Simulation summary

compound & space group & system & functional & formation energy from the elements [eV atom⁻¹] & experiment \\
\hline
SrGaGeH & P3m1, trigonal & - & r2SCAN+rVV10 & -0.61 & - \\
Sc3As2S & Immm, orthorhombic & - & DFT-r2SCAN & -1.80 & - \\
CdAs2 & I4_122, tetragonal & - & DFT-r2SCAN & -0.15 & formation enthalpy -23.4 kJ/mol (emf of a molten-salt cell) \\
Cs3Bi & P6_3/mmc, hexagonal & non-spin-polarized & DFT-r2SCAN & -0.49 & - \\
farringtonite-type Co3(PO4)2 & P21/c & - & r2SCAN+U & -2.04 & - \\
TlCuHfS3 & Cmcm & - & DFT-r2SCAN & -1.18 & - \\
Ba3Ag2S4 & C2/m, monoclinic & - & r2SCAN+rVV10 & -1.67 & - \\
Zr5Os & C2/m & - & DFT-r2SCAN & -0.17 & - \\
CsCl-type RhAl & - & - & DFT-r2SCAN & -1.17 & formation enthalpy -212.7 kJ/mol (powder, direct synthesis calorimetry) \\
BiIrSe & P2_13, cubic & - & DFT-r2SCAN & -0.32 & - \\
Y3ScS6 & P2_1/m, monoclinic & - & r2SCAN+rVV10 & -2.38 & - \\
HoPdGa2 & Cmcm, orthorhombic & - & DFT-r2SCAN & -0.86 & - \\
InGa2P3 & Imm2, orthorhombic & - & r2SCAN+rVV10 & -0.44 & - \\
Ti3Pd4 & I4/mmm, tetragonal & - & DFT-r2SCAN & -0.58 & - \\
KZn2(BO3)F2 & R32, rhombohedral & - & DFT-r2SCAN & -2.34 & - \\
LaAsTe & Pnma, orthorhombic & - & r2SCANh & -1.56 & - \\